Computed values

When Cu2ZnSnSeTe3 (space group Cm) is calculated with HSE06 (remark: doubtful), the calculated E_gap is 0.57 eV.
When Ba2InO3F (space group P4/nmm) is calculated with DD-PBE0, the calculated E_gap is 4.66 eV. Measurements on it find a band gap of 4.28 eV (powder, diffuse reflectance).
When lead hafnium oxide (space group Cm) is calculated with evGW0@r2SCAN, the calculated E_gap is 3.48 eV. As measured, PbHfO3 (perovskite, Pbam) has a band gap of 3.4 eV (optical measurement).
We ran vdW-DF-cx on SrCu (space group Cmcm) and found that its calculated E_gap is 0.00 eV.